Calculated properties

Q: What does DFT (PBE) give for a cubic K2PtBr6(1 1 1) slab in Fm-3m (thickness t = 5.8 Å)?
A: The surface energy is 0.05 J m⁻².

Task: estimate the SevenNet-0+D3(BJ) (machine-learned potential) result for a neutral O vacancy (4-fold site) in ScTaO4 in C2/c (24-atom cell, from the pure elements).
Answer: E_form 6.34 eV

Task: estimate the DFT (PBE) result for a neutral C-on-Nb antisite in TaNb2C3 in I4/mmm (30-atom cell).
Answer: density of states within about 0.4 eV of the Fermi energy 0.307 states/eV per atom

Q: What does DFT (PBE) give for a Sn2CGe(11-20) slab in R3m (thickness t = 5.8 Å) (remark: doubtful: it includes the strain energy of another functional's geometry)?
A: The surface energy is 0.27 J m⁻².

Q: What does DFT (PBEsol) give for In3PAsSb in Imm2?
A: The frequency of the lowest Γ-point optical mode (negative values denote imaginary frequencies) is 38.57 cm⁻¹.

Task: estimate the DFT (PBE) result for a NiAg3(1 1 1) slab in Pm-3m (thickness t = 6.8 Å).
Answer: E_vac − E_F 4.73 eV

Q: What does DFT (PBE) give for the (100) surface of Cu2Sb-type MnAlGe in P4/nmm (3.9 Å film)?
A: The surface energy is 1.33 J m⁻².

Q: What does DFT (LDA) give for the (010) surface of TiMo2 in P21/m (11.0 Å film) (remark: doubtful: it includes the strain energy of another functional's geometry)?
A: The surface energy is 2.80 J m⁻².

Q: What does DFT (r2SCAN) give for a two-dimensional (2D) nanosheet of InAlSTe2 (remark: doubtful)?
A: The E_vac − E_F is 5.59 eV.

In the lab, ScF3 (Pm-3m) shows a = 4.013 Å (300 K, diffraction) and a density of 2.5 g/cm³.
Task: estimate the DFT (PBEsol) result for ScF3 in Pm-3m.
Answer: lattice parameter a 4.026 Å, density 2.594 g/cm³, nearest-neighbor distance averaged over all atoms 2.013 Å and avg. distance from Sc to its 6 NNs 2.013 Å

Task: estimate the DFT (PBE) result for an ordered Mg0.75Zn0.25O(1 1 0) slab in P4/mmm (thickness t = 4.3 Å).
Answer: electron affinity 2.68 eV

Q: What does DFT (PBE) give for Sb substituting for Zn (site 1 of 2) in CdZnS2 in P3m1 (1 in 8) (remark: doubtful: the moment doesn't fit the electron count, so bands are partly filled on this k-mesh)?
A: The total magnetization of the cell is 0.787 μB and the largest local spin magnetic moment μ_spin is 0.538 μB.

Task: estimate the DFT (PBE) result for a GaAlO3(0001) slab in R-3 (thickness t = 13.4 Å).
Answer: electron affinity 2.93 eV

Task: estimate the DFT (PBEsol) result for Si_N (next to 1 Al, 1 In and 4 Sc) in ordered Al0.25Sc0.5In0.25N in I4/mmm (1 out of 16).
Answer: substitution energy 6.93 eV

Task: estimate the DFT (PBEsol) result for an ordered In0.4Ga0.2Al0.4As(0 1 0) slab in Cm (thickness t = 8.3 Å).
Answer: electron affinity 4.06 eV

Task: estimate the DFT (LDA) result for a BN(1 1 0) slab in F-43m (thickness t = 5.1 Å) (remark: doubtful: it includes the strain energy of another functional's geometry).
Answer: surface energy 3.29 J m⁻²

Task: estimate the r2SCAN+rVV10 result for a sheet of MoSeTe in Cm (2 layers).
Answer: nearest-neighbor distance averaged over all atoms 2.598 Å, z_max − z_min of the atomic positions 10.63 Å and mean interlayer distance 7.066 Å

Q: What does DFT (PBE) give for In_Sn (site 2 of 3) in ordered Sn0.375Si0.625 in Amm2 (1 out of 12) (remark: doubtful: it includes the strain energy of another functional's geometry)?
A: The substitution energy is 0.13 eV.

Q: What does r2SCAN+D3(BJ) give for Ca2N in R-3m (remark: doubtful: it includes the strain energy of another functional's geometry)?
A: The enthalpy of formation is -0.94 eV atom⁻¹.

In the lab, Ag2O3 (Fdd2) shows a volume of 12.36 Å³/atom (diffraction).
Q: What does DFT (PBEsol) give for Ag2O3 in Fdd2?
A: The average volume per atom is 12.3 Å³ per atom.

Q: What does DFT (r2SCAN) give for N_O in CuInO2 in P63/mmc (dopant: N, 25%) (remark: doubtful)?
A: The total magnetization of the cell is 1 μB.

Task: estimate the rigid-ion Morse (force field) result for a ScAlO3(1 0 0) slab in C2/m (thickness t = 12.5 Å).
Answer: surface energy 1.00 J m⁻²

In the lab, SiO2 (low-temperature quartz, P3121) shows a formation enthalpy of -911.5 kJ/mol (298 K).
Q: What does DFT (PBE) give for SiO2 in I-4?
A: The enthalpy of formation is -2.80 eV atom⁻¹.

Q: What does DFT (PBE) give for the (001) surface of CoB in Pnma (3.9 Å film)?
A: The density of states within about 0.2 eV of the Fermi energy is 1.252 states/eV per atom.